Computed values

yttrium oxide hydroxide (YO(OH)) [P21/m, monoclinic] / HSE06 / calculated band gap Eg 5.78 eV
BeCu2GeTe4 [I-4, tetragonal] / HSE06 / calculated band gap Eg 0.68 eV
N4Si2SrZn [P6322, hexagonal] / HSE06 / calculated band gap Eg 3.16 eV
CaSbF7 [Imma] / r2SCAN / calculated band gap Eg 4.97 eV
2H-CuO2Y / PBE / calculated band gap Eg 2.66 eV; vs measured: CuO2Y (phase not stated): optical gap = 3.5 eV
BaTiS3 [P63/mmc] / HSE06 / calculated band gap Eg 0.32 eV; vs measured: BaTiS3 (quasi-1D hexagonal, P63cm): band gap = 0.35 eV (polarised infrared transmission)
NiO6Pr2Si [R-3, rhombohedral] / r2SCAN (remark: 4f levels left out) / calculated band gap Eg 2.95 eV
CsNaO [P4/nmm] / HSE06 / calculated band gap Eg 3.06 eV